Calculated properties

BiAu4Pd5 [P4/mmm] by SevenNet-l3i5 (machine-learned potential) (remark: without LO-TO splitting) → highest-frequency Γ mode without LO–TO splitting 150 cm^-1
InAuMgCa [C2/m] by PET-OMAD-S (machine-learned potential) (remark: without LO-TO splitting) → highest-frequency Γ mode without LO–TO splitting 249 cm^-1
Al2CuNi2 [P3m1] by SevenNet-l3i5 (machine-learned potential) (remark: without LO-TO splitting) → highest-frequency Γ mode without LO–TO splitting 384 cm^-1
AlTi4SiC2 [P-6m2] by PET-OMat-S (machine-learned potential) (remark: without LO-TO splitting) → highest-frequency Γ mode without LO–TO splitting 636 cm^-1
RuLiRbF6 [P312] by PBEsol (remark: without LO-TO splitting) → highest-frequency Γ mode without LO–TO splitting 585 cm^-1
Zn2SnSiAs4 [I-42m] by PBEsol (remark: without LO-TO splitting) → highest-frequency Γ mode without LO–TO splitting 401 cm^-1
AuScBaTe3 [P21/m] by PET-OMAD-S (machine-learned potential) (remark: without LO-TO splitting) → highest-frequency Γ mode without LO–TO splitting 227 cm^-1
Sn2Ni3CuSb [Cm] by PBEsol (remark: without LO-TO splitting) → highest-frequency Γ mode without LO–TO splitting 260 cm^-1
Al4Co5Fe [P4/mmm] by PBEsol (remark: without LO-TO splitting) → highest-frequency Γ mode without LO–TO splitting 411 cm^-1
AlLa5Mg4 [P4/mmm] by PET-OMat-S (machine-learned potential) (remark: without LO-TO splitting) → highest-frequency Γ mode without LO–TO splitting 194 cm^-1
In2CuAgS4 [I-42m] by PBEsol (remark: without LO-TO splitting) → highest-frequency Γ mode without LO–TO splitting 322 cm^-1
In5NP2As2 [Cm] by SevenNet-l3i5 (machine-learned potential) (remark: without LO-TO splitting) → highest-frequency Γ mode without LO–TO splitting 400 cm^-1
Ga5CuCo4 [P4/mmm] by PET-OMat-S (machine-learned potential) (remark: without LO-TO splitting) → highest-frequency Γ mode without LO–TO splitting 240 cm^-1
ZnZr2C [Cmcm] by PET-OMAD-S (machine-learned potential) (remark: without LO-TO splitting) → highest-frequency Γ mode without LO–TO splitting 555 cm^-1
Al2Cu2Ni [Cm] by MACE-MPA-0 (machine-learned potential) (remark: without LO-TO splitting) → highest-frequency Γ mode without LO–TO splitting 354 cm^-1
Ti2NbAl5 [I4/mmm] by PET-OMat-S (machine-learned potential) (remark: without LO-TO splitting) → highest-frequency Γ mode without LO–TO splitting 326 cm^-1
CrNaF6 [Fm-3m] by PBEsol (remark: without LO-TO splitting) → highest-frequency Γ mode without LO–TO splitting 665 cm^-1
Ti3TaW4 [Cmm2] by MACE-MPA-0 (machine-learned potential) (remark: without LO-TO splitting) → highest-frequency Γ mode without LO–TO splitting 222 cm^-1
wolframite-type gallium tantalate by SevenNet-0+D3(BJ) (machine-learned potential) (remark: without LO-TO splitting) → highest-frequency Γ mode without LO–TO splitting 796 cm^-1
Hf2As [P-62m] by PBEsol (remark: without LO-TO splitting) → highest-frequency Γ mode without LO–TO splitting 285 cm^-1
AgSO4 (silver(II) sulfate) [I-4] by PBEsol (remark: without LO-TO splitting) → highest-frequency Γ mode without LO–TO splitting 1012 cm^-1; vs experimental value: AgSO4 (beta, monoclinic CuSO4-related, P21/c): highest zone-centre phonon = 1184 cm⁻¹ (powder, Raman spectroscopy)
ZnP2 [Pna21] by MACE-MPA-0 (machine-learned potential) (remark: without LO-TO splitting) → highest-frequency Γ mode without LO–TO splitting 377 cm^-1
Ba3Pt7Ga2 [C2/m] by PBEsol (remark: doubtful: it relaxed to a cell whose proportions differ from the given one's by over 8%; without LO-TO splitting) → highest-frequency Γ mode without LO–TO splitting 252 cm^-1
ZrTeS4 [C2/m] by PET-MAD-S 1.6+D3(BJ) (machine-learned potential) (remark: without LO-TO splitting) → highest-frequency Γ mode without LO–TO splitting 314 cm^-1